{"formula": "face-centered tetragonal indium", "xc": "optB86b-vdW", "volume per atom [Å³/atom]": 26.5, "expt.": "volume = 26.02 Å³/atom (diffraction)"}